* Cr3GaN [P-4m2]: r²SCAN G-modulus 67.7 GPa, Young's modulus E 173 GPa
* TaVOs4Ga2 [P4/mmm]: PBE G-modulus 124 GPa, Young's modulus E 323 GPa
* RuAt2 [Fd-3m]: r²SCAN net magnetization 0.0 Bohr magnetons per atom
* AuPSe [R-3]: HSE06 computed bandgap 1.8 eV
* strontium hydride chloride [P4/nmm]: HSE06 formation enthalpy -1.7 eV atom⁻¹
* Cu2PtCl6 [Pnnm]: r2SCAN+rVV10 atomic volume 22 A^3/atom
* TmCo2ScO6 [Pmn21]: PBE formation enthalpy -2.3 eV atom⁻¹
* HfGeTe4 [Cmc21]: vdW-DF-cx atomic volume 28 A^3/atom [lab value: volume = 29.03 Å³/atom (290 K, diffraction)]
* LiNiFeV2O8 [P-1]: r²SCAN crystallographic density D_x 4.26 g/cm3, signed distance to the hull of all other phases (positive above) 27 meV/atom, cohesion energy 5.46 eV atom⁻¹
* Ni2ZnB [Amm2]: r²SCAN crystallographic density D_x 8.16 g/cm3, signed distance to the hull of all other phases (positive above) 94 meV/atom, cohesion energy 4.43 eV atom⁻¹, density of states at the Fermi level 0.44 per eV per atom
* manganese dibromide [P2/m]: r2SCAN+rVV10 atomic volume 26 A^3/atom
* PbAc2MgO6 [P21/c]: r²SCAN crystallographic density D_x 9.08 g/cm3, signed distance to the hull of all other phases (positive above) -6 meV/atom, cohesion energy 5.63 eV atom⁻¹
* aluminium metaborate [P-31m]: r2SCAN+rVV10 crystallographic density D_x 3.44 g/cm3, signed distance to the hull of all other phases (positive above) 203 meV/atom, cohesion energy 6.57 eV atom⁻¹
* elemental selenium [P3121]: HSE06 computed bandgap 0.0 eV [lab value: Se (hexagonal, P3121): band gap = 1.74 eV (300 K, direct)]
* CaRhBe [Pnma]: PBE net magnetization 0.0 Bohr magnetons per atom
* PdB [P63/mmc]: r²SCAN crystallographic density D_x 9.05 g/cm3, signed distance to the hull of all other phases (positive above) 166 meV/atom, cohesion energy 5.19 eV atom⁻¹, density of states at the Fermi level 0.30 per eV per atom